1. Ag2SrGeCl6 (R3): BLYP (remark: doubtful: it includes the strain energy of another functional's geometry) formation energy -1.22 eV per atom
2. Ba2Br5 (Ibam), -2.25% biaxial strain in the (001) plane: r²SCAN lowest optical phonon at the zone centre (negative if imaginary) 45.68 cm⁻¹
3. Mn2 Sb2 Sr1 (P-3m1): SevenNet-l3i5 (machine-learned potential) (remark: not the ground state) lowest optical phonon at the zone centre (negative if imaginary) 49.99 cm⁻¹
4. Al3 Pd1 (P21/m): HSE (remark: doubtful: it includes the strain energy of another functional's geometry) formation energy -0.49 eV per atom
5. Cu (Fm-3m), +1% uniaxial strain along [110]: r2SCAN+D3(BJ) volume 11.2 Å³ per atom [lab value: unstrained Cu (Fm-3m): volume = 11.81 Å³/atom (diffraction)]
6. ordered Sn0.75Ge0.25O2 (Immm): HSE calculated band gap 2.87 eV
7. Cl6 Cs1 Li4 Rb1 (C2/m): SCAN formation energy -2.14 eV per atom
8. In2GaAlAs3P (Cm), +1% biaxial strain in the (001) plane: r2SCAN+SOC energy relative to the unstrained cell 1.845 meV/atom, mean in-plane stress, positive in tension 1.180 GPa